Simulation summary

formula  space group  system  measured  functional  result
magnesium metastannate (MgSnO₃)  P4mm  -  MgSnO3 (phase not stated): optical gap 3.38 eV (film, direct allowed, spray-deposited from 1:1 Mg:Sn solution, annealed at 500 C, Tauc plot)  DFT (PBEsol)  calculated band gap 1.26 eV
niobium palladium germanide (NbPd₃Ge₂)  P6₃/mmc  on the lattice of NbNi3Ge2  -  DFT (PBEsol)  calculated band gap 0.00 eV
Sc-W-Ni compound ScWNi  Imma  -  -  PBEsol+DMFT  largest lasting moment of a d shell in the paramagnet 0.151 μB; largest instantaneous moment of a d shell 1.062 μB; mass enhancement of the quasiparticles 1.157
TiMoMn4  F-43m  -  -  r2SCAN meta-GGA  volume 12.3 Å³/atom
Cu₄Al₂InBS₈  C2  +1% biaxial strain in the (001) plane, other dimensions held  -  r2SCAN meta-GGA  calculated smallest direct gap 1.695 eV
Mn4VFeSi2N2  I422  -  -  PET-OMat-S (machine-learned potential)  energy of formation -0.45 eV/atom
InB₃NP₃  Pm  on the lattice of GaB3NP3  -  BEEF-vdW  density of states within about 0.2 eV of the Fermi level 0.160 states/eV per atom
SrAg2GeS3Se  P1  -  -  M06-SX  calculated band gap 1.48 eV
copper selenide (Cu₃Se₂)  R32  -  Cu3Se2 (P-421m): volume 17.54 Å³/atom (diffraction)  r2SCAN meta-GGA  volume 16.8 Å³/atom
PtCu6In  P-6m2  -  -  HSE06 hybrid DFT  calculated band gap 0.00 eV
A-type europium(III) oxide  -  -  -  DFT (PBEsol)  density of states within about 0.2 eV of the Fermi level 1.747 states/eV per atom; spin polarisation near the Fermi level 100 %; largest spin moment on one atom 6.046 μB
Fr₃RbBrCl₃  Amm2  -  -  DD-r2SCANH  calculated smallest direct gap 7.213 eV; median energy of the optical transitions 13.73 eV